Simulation summary

tetragonal KBaLaVO<sub>5</sub> (P4/n) / r2SCAN / average volume per atom: 15.6 Å^3/atom
α-GdB<sub>3</sub>O<sub>6</sub> / r2SCAN / average volume per atom: 9.8 Å^3/atom [measured: volume = 9.81 Å³/atom (diffraction)]
hexagonal Ru<sub>3</sub>Ir<sub>4</sub>B<sub>5</sub> (P-6m2) / r2SCAN / average volume per atom: 11.0 Å^3/atom
monoclinic KYSiSe<sub>4</sub> (P2<sub>1</sub>) / r2SCAN+rVV10 / average volume per atom: 27.4 Å^3/atom